DFT results

We ran PET-OMAD-S (machine-learned potential) on Al3AgTi2 (P3m1, #156) and found that its elastic constant C44 is 31.52 GPa, its Poisson's ratio (Hill average) is 0.426, its longitudinal speed of sound in a polycrystal is 5.005 km/s, its transverse speed of sound in a polycrystal is 1.797 km/s and its elastic Debye temperature is 239.5 K.

When IrGe (P63/mmc, #194) is calculated with PET-OMAD-S (machine-learned potential), the elastic constant C44 is 118.0 GPa, the Poisson's ratio (Hill average) is 0.372, the longitudinal speed of sound in a polycrystal is 4.449 km/s, the transverse speed of sound in a polycrystal is 2.010 km/s and the elastic Debye temperature is 268.0 K. As measured, IrGe (Pnma) has a Debye temperature of 160 K (polycrystal, calorimetric, T^3 term of normal-state low-temperature heat capacity).

When Hf4GeC2P (P-6m2) is calculated with PET-OMAD-S (machine-learned potential), the elastic constant C44 is 134.5 GPa, the Poisson's ratio (Hill average) is 0.239, the longitudinal speed of sound in a polycrystal is 5.117 km/s, the transverse speed of sound in a polycrystal is 2.996 km/s and the elastic Debye temperature is 399.2 K.

When RbCs3S2 (P-4m2, #115) is calculated with PET-OMat-S (machine-learned potential), the elastic constant C44 is 3.32 GPa, the Poisson's ratio (Hill average) is 0.319, the longitudinal speed of sound in a polycrystal is 2.512 km/s, the transverse speed of sound in a polycrystal is 1.295 km/s and the elastic Debye temperature is 121.4 K.

We ran PET-OMat-S (machine-learned potential) on AgScS2 (P-421m, #113) and found that its elastic constant C44 is 39.24 GPa, its Poisson's ratio (Hill average) is 0.285, its longitudinal speed of sound in a polycrystal is 5.016 km/s, its transverse speed of sound in a polycrystal is 2.752 km/s and its elastic Debye temperature is 339.8 K.

When Mg2Ni3W (P4/mmm, #123) is calculated with SevenNet-0 (machine-learned potential) (remark: doubtful: it relaxed to a cell whose proportions differ from the given one's by over 8%), the elastic constant C44 is 62.13 GPa, the Poisson's ratio (Hill average) is 0.395, the longitudinal speed of sound in a polycrystal is 4.640 km/s, the transverse speed of sound in a polycrystal is 1.934 km/s and the elastic Debye temperature is 269.4 K.

When TiRu2Ge (P4/mmm) is calculated with DFT-PBEsol, the elastic constant C44 is 116.7 GPa, the Poisson's ratio (Hill average) is 0.297, the longitudinal speed of sound in a polycrystal is 6.393 km/s, the transverse speed of sound in a polycrystal is 3.435 km/s and the elastic Debye temperature is 478.1 K. When TiRu2Ge (Fm-3m) is measured, the Debye temperature is 487 K (polycrystal, calorimetric, low-temperature heat capacity).

We ran PET-MAD-S 1.6+D3(BJ) (machine-learned potential) on Ca2SrNAs (P4/mmm, #123) and found that its elastic constant C44 is 38.05 GPa, its Poisson's ratio (Hill average) is 0.186, its longitudinal speed of sound in a polycrystal is 5.820 km/s, its transverse speed of sound in a polycrystal is 3.614 km/s and its elastic Debye temperature is 419.6 K.

We ran DFT (r2SCAN) on MgYAg2 (Fm-3m) and found that its elastic constant C44 is 20.12 GPa, its Poisson's ratio (Hill average) is 0.382, its longitudinal speed of sound in a polycrystal is 3.854 km/s, its transverse speed of sound in a polycrystal is 1.684 km/s and its elastic Debye temperature is 205.0 K.

We ran PET-OMat-S (machine-learned potential) on PtCa2SrBa (P4/mmm, #123) and found that its elastic constant C44 is 7.88 GPa, its Poisson's ratio (Hill average) is 0.270, its longitudinal speed of sound in a polycrystal is 3.065 km/s, its transverse speed of sound in a polycrystal is 1.720 km/s and its elastic Debye temperature is 165.7 K.

We ran MACE-MPA-0 (machine-learned potential) on PtRh2Zn (I4/mmm, #139) and found that its elastic constant C44 is 116.6 GPa, its Poisson's ratio (Hill average) is 0.332, its longitudinal speed of sound in a polycrystal is 4.896 km/s, its transverse speed of sound in a polycrystal is 2.458 km/s and its elastic Debye temperature is 337.9 K.

We ran MACE-MPA-0 (machine-learned potential) on BaZnBiH (P3m1) and found that its elastic constant C44 is 28.83 GPa, its Poisson's ratio (Hill average) is 0.258, its longitudinal speed of sound in a polycrystal is 3.244 km/s, its transverse speed of sound in a polycrystal is 1.853 km/s and its elastic Debye temperature is 209.2 K.

We ran PET-OMAD-S (machine-learned potential) on SnSr4S5 (I4/mmm, #139) and found that its elastic constant C44 is 21.18 GPa, its Poisson's ratio (Hill average) is 0.257, its longitudinal speed of sound in a polycrystal is 4.866 km/s, its transverse speed of sound in a polycrystal is 2.783 km/s and its elastic Debye temperature is 310.4 K.

We ran PET-OMat-S (machine-learned potential) on In3Y2La (P4/mmm, #123) and found that its elastic constant C44 is 43.30 GPa and its Poisson's ratio (Hill average) is 0.354.

We ran MACE-MPA-0 (machine-learned potential) on PbSr4Te5 (I4/m, #87) and found that its elastic constant C44 is 15.40 GPa, its highest zone-centre vibration of the computed cell is 116.6 cm⁻¹, its Poisson's ratio (Hill average) is 0.246, its longitudinal speed of sound in a polycrystal is 3.495 km/s, its transverse speed of sound in a polycrystal is 2.028 km/s and its elastic Debye temperature is 200.4 K.

We ran PET-MAD-S 1.6 (machine-learned potential) on Sc4In2CN (P-3m1) and found that its elastic constant C44 is 58.32 GPa, its Poisson's ratio (Hill average) is 0.190, its longitudinal speed of sound in a polycrystal is 5.703 km/s, its transverse speed of sound in a polycrystal is 3.529 km/s and its elastic Debye temperature is 444.6 K.

When BaGe2Si2 (P-3m1) is calculated with PET-OMat-S (machine-learned potential), the elastic constant C44 is 40.87 GPa, the Poisson's ratio (Hill average) is 0.301, the longitudinal speed of sound in a polycrystal is 3.955 km/s, the transverse speed of sound in a polycrystal is 2.110 km/s and the elastic Debye temperature is 241.0 K.

When SnTi3N2 (P63/mmc, #194) is calculated with PET-MAD-S 1.6 (machine-learned potential), the elastic constant C44 is 103.0 GPa, the Poisson's ratio (Hill average) is 0.253, the longitudinal speed of sound in a polycrystal is 6.753 km/s, the transverse speed of sound in a polycrystal is 3.885 km/s and the elastic Debye temperature is 551.4 K.

When In2AuSbTe2 (I-4m2, #119) is calculated with DFT-PBEsol, the elastic constant C44 is 22.40 GPa, the Poisson's ratio (Hill average) is 0.345, the longitudinal speed of sound in a polycrystal is 3.215 km/s, the transverse speed of sound in a polycrystal is 1.562 km/s and the elastic Debye temperature is 162.4 K.

We ran MACE-MPA-0 (machine-learned potential) on KGeSb (P63mc, #186) and found that its elastic constant C44 is 14.47 GPa, its Poisson's ratio (Hill average) is 0.275, its longitudinal speed of sound in a polycrystal is 3.653 km/s, its transverse speed of sound in a polycrystal is 2.037 km/s and its elastic Debye temperature is 212.4 K.

When Bi2ZnCdRb2 (P-6m2, #187) is calculated with PET-MAD-S 1.6+D3(BJ) (machine-learned potential), the elastic constant C44 is 13.08 GPa, the Poisson's ratio (Hill average) is 0.224, the longitudinal speed of sound in a polycrystal is 2.783 km/s, the transverse speed of sound in a polycrystal is 1.660 km/s and the elastic Debye temperature is 165.2 K.

We ran DFT (LDA) on Cu2MnSiSe4 (I-42m) and found that its elastic constant C44 is 33.86 GPa, its largest spin moment on one atom is 4.521 μB, its Poisson's ratio (Hill average) is 0.351, its longitudinal speed of sound in a polycrystal is 4.599 km/s, its transverse speed of sound in a polycrystal is 2.204 km/s and its elastic Debye temperature is 269.0 K.

We ran Stillinger-Weber (force field) on Zn3Hg3Cd2Se8 (P3m1, #156) and found that its elastic constant C44 is 19.85 GPa, its Poisson's ratio (Hill average) is 0.313, its longitudinal speed of sound in a polycrystal is 3.693 km/s, its transverse speed of sound in a polycrystal is 1.927 km/s and its elastic Debye temperature is 217.1 K.

We ran PET-OMAD-S (machine-learned potential) on Mg2SnSiAs4 (I-4) and found that its elastic constant C44 is 31.86 GPa, its Poisson's ratio (Hill average) is 0.319, its longitudinal speed of sound in a polycrystal is 4.565 km/s, its transverse speed of sound in a polycrystal is 2.353 km/s and its elastic Debye temperature is 266.8 K.